GGA-PBEsol gives HfFeZn2Ag2 in P-4m2 (2 + 2 superlattice) a crystallographic density Dx of 10.24 g/cc, an average distance from each atom to its closest neighbor of 2.624 Å, a cell length a of 5.113 Å, a lattice constant c of 7.208 Å, an average distance between Zn and its 6 nearest neighbours of 2.520 Å and an average distance between Ag and its 6 nearest neighbours of 2.588 Å.
r2SCAN meta-GGA predicts that B2 NiMn has a volume per atom of 12 A^3/atom. Experimentally, NiMn (Pm-3m) has a volume of 13.23 Å³/atom (diffraction).
r2SCAN+rVV10 gives a sheet of PbAt2 (two layers, parallel, At over Pb) an ionization potential (IP) of 6.0 eV.
PET-OMat-S (machine-learned potential) predicts that tetragonal Ru₂CuAl₂ intermetallic in I4mm has a heat of formation of -0.3 eV per atom.
PET-MAD-S 1.6 (machine-learned potential) predicts that orthorhombic IrIn₄ intermetallic in Fmmm has a θD from the mean sound velocity of 151.5 K.
rSCAN predicts that trigonal Sr₂MgH₆ (strontium magnesium hydride) in P-3m1 (remark: doubtful: it includes the strain energy of another functional's geometry) has a heat of formation of -0.5 eV per atom.
PBEsol+SOC gives tetragonal TaTiSi (tantalum titanium silicide) in P4/mbm ((1+1) SL) an electronic density of states near the Fermi level (within about 0.4 eV) of 0.617 states/eV per atom.
MGGAC gives a nanosheet of Sb₂SSe₂ (2L, θ = 180°, Se atop Se) an E_vac − E_CBM of 4.7 eV.